Simulation summary

## KCl
revPBE+D3 results
isotropic modulus of rigidity: 9.21 GPa
tensile modulus (isotropic): 23.3 GPa
isotropic Poisson ratio ν: 0.267
c11: 42.1 GPa
c12: 4.0 GPa
c13: 4.0 GPa
experiment: shear modulus 9.46 GPa (rock salt, 298 K, Hill average from single-crystal elastic constants, ultrasonic pulse), Young's modulus 24.25 GPa (NaCl structure, polycrystal, 298 K, Voigt-Reuss-Hill average of single-crystal constants, from single-crystal elastic constants), Poisson's ratio 0.277 (isotropic average of measured elastic constants), C11 40.9 GPa (single crystal, 298 K, adiabatic), C12 6.6 GPa (rocksalt)

## zinc-blende CdTe (F-43m)
rev-vdW-DF2 results
c33: 48.2 GPa
c44: 18.2 GPa
c66: 18.2 GPa
experiment: C44 20.44 GPa (zincblende, 300 K)

## B20 CoSi
rev-vdW-DF2 results
ΔHf: -0.59 eV per atom
experiment: formation enthalpy -100.8 kJ/mol (298 K)

## MgNi₃C (Pm3̄m)
LAK results
lattice constant a: 3.830 Å
experiment: a = 3.812 Å (cubic anti-perovskite)

## YbIn3 (Pm-3m)
PBE+D3 results
lattice constant a: 4.581 Å
experiment: a = 4.616 Å (ordered Cu3Au type)

## cubic Rb₂TeI₆
LAK results
average volume per atom: 45.9 Å^3/atom

## CaZnOS (P6₃mc)
B3LYP results
calculated min. direct gap: 4.16 eV
experiment: optical gap 4.5 eV (the peak of the host exciton's band, not its onset, at 10 K, by luminescence excitation spectroscopy, on a powder)

## Bi2Mo2O9 (P21/c)
RPBE results
total (electronic + ionic) dielectric constant: 38.8
experiment: static permittivity 38 (ceramic, at microwave frequency)

## CrSb₂ (Pnnm)
BLYP results
remark: in its own antiferromagnetic order
net magnetization: 0.00 μB/atom
experiment: CrSb2 (I4/mcm): saturation moment per atom 0.4 μB (saturation moment)

## α-Ta
vdW-DF2 results
longitudinal acoustic velocity (vL): 4.05 km/s
S-wave velocity VS: 1.88 km/s
ΘD: 235 K
experiment: longitudinal speed of sound 4240 m/s, or 4.24 km/s (293 K), transverse speed of sound 2.03 km/s, Debye temperature 240 K (low-temperature value)

## InTe-II
BLYP results
remark: the same as without the splitting, since it is a metal in BLYP
highest zone-centre mode frequency (LO/TO splitting included): 51.6 1/cm

## Ba₂BiInSe₅ (Cmc2₁), structure relaxed with r2SCAN+rVV10
LC-ωPBE results
calculated VBM–CBM gap: 6.05 eV
experiment: optical gap 1.4 eV (powder, 298 K, diffuse reflectance)

## Mo2S3 (P21/m)
HSE06+D3 results
ΔHf: -0.83 eV per atom
experiment: formation enthalpy -387 kJ/mol (298 K)

## L12 NbRh₃
DFT-LDA results
isotropic modulus of rigidity: 173 GPa
tensile modulus (isotropic): 436 GPa
isotropic Poisson ratio ν: 0.259
c11: 474 GPa
c12: 216 GPa
c13: 216 GPa

## ReB4 (P63/mmc), on the r2SCAN structure
RPA results
remark: Reuss's bound; only a stand-in for this quantity
bulk modulus B: 315 GPa

## IrSi₃ (P6₃mc)
AM05 results
lattice constant a: 4.740 Å
lattice parameter c: 6.226 Å
experiment: a = 4.35, c = 6.63 Å (hexagonal)

## chalcopyrite LiInTe₂
HSE06 hybrid DFT results
average volume per atom: 33.1 Å^3/atom

## RbPb2Cl5 (P21/c), on the r2SCAN+rVV10 structure
G0W0 from r2SCAN, plus r2SCAN's shift by spin-orbit coupling results
calculated VBM–CBM gap: 5.00 eV
experiment: band gap 4.83 eV (monoclinic)

## B1 BaS
revPBE results
c33: 79.6 GPa
c44: 18.9 GPa
c66: 18.9 GPa

## K₂CuNbS₄ (Fddd)
rev-vdW-DF2 results
lattice constant a: 5.544 Å
unit cell dimension b: 12.987 Å
lattice parameter c: 22.879 Å
experiment: a = 5.585, b = 13.132, c = 23.126 Å (diffraction, on the paper's own axes)

## orthorhombic ZnGeN2 (Pna21)
DFT (PBE) results
unit cell dimension b: 6.492 Å
lattice parameter c: 5.247 Å
experiment: b = 6.44 Å (powder, neutron diffraction, on the paper's own axes)

## RbSn₂Br₅ (I4/mcm)
r2SCAN+D4 results
calculated min. direct gap: 2.84 eV
experiment: band gap 3.08 eV (powder, diffuse reflectance)

## ScSI (Pmmn)
MS2 results
calculated min. direct gap: 2.22 eV

## titanite-type CaSi₂O₅ (C2/c)
optB88-vdW results
ΔHf: -3.09 eV per atom
experiment: CaSi2O5 (P-1): formation enthalpy -2483 kJ/mol, or -3.217 eV per atom (by high-temperature oxide melt calorimetry)